Calculated properties

## Ba27O26(O2) (I4/mmm), pH: 7
a Pourbaix diagram (r²SCAN, with tabulated energies of ions and oxides) results
aqueous decomposition free energy ΔG_pbx at 1.23 V and pH 7: 1.17 eV per atom
proportion of atoms other than O and H forming aqueous or gaseous species at 1.23 V and pH 7: 100 %
volume of O-bearing solid corrosion products normalized to the volume of material consumed (pH 7, 1.23 V): 0.0

## Zr2Si2SbTe (P4/nmm), pH: 7
a Pourbaix diagram (r²SCAN, with tabulated energies of ions and oxides) results
aqueous decomposition free energy ΔG_pbx at 1.23 V and pH 7: 7.31 eV per atom
proportion of atoms other than O and H forming aqueous or gaseous species at 1.23 V and pH 7: 33 %
volume of O-bearing solid corrosion products normalized to the volume of material consumed (pH 7, 1.23 V): 1.1

## Ag6Re2O8TeSe (P21), pH: 7
a Pourbaix diagram (r²SCAN, with tabulated energies of ions and oxides) results
aqueous decomposition free energy ΔG_pbx at 1.23 V and pH 7: 0.54 eV per atom
proportion of atoms other than O and H forming aqueous or gaseous species at 1.23 V and pH 7: 100 %
volume of O-bearing solid corrosion products normalized to the volume of material consumed (pH 7, 1.23 V): 0.0

## Zr3In (Pmma), pH: 7
a Pourbaix diagram (r²SCAN, with tabulated energies of ions and oxides) results
aqueous decomposition free energy ΔG_pbx at 1.23 V and pH 7: 8.94 eV per atom
proportion of atoms other than O and H forming aqueous or gaseous species at 1.23 V and pH 7: 0.00 %
volume of O-bearing solid corrosion products normalized to the volume of material consumed (pH 7, 1.23 V): 1.9

## TiGe3O6 (R3), pH: 7
a Pourbaix diagram (r²SCAN, with tabulated energies of ions and oxides) results
aqueous decomposition free energy ΔG_pbx at 1.23 V and pH 7: 0.65 eV per atom
proportion of atoms other than O and H forming aqueous or gaseous species at 1.23 V and pH 7: 75 %
volume of O-bearing solid corrosion products normalized to the volume of material consumed (pH 7, 1.23 V): 0.2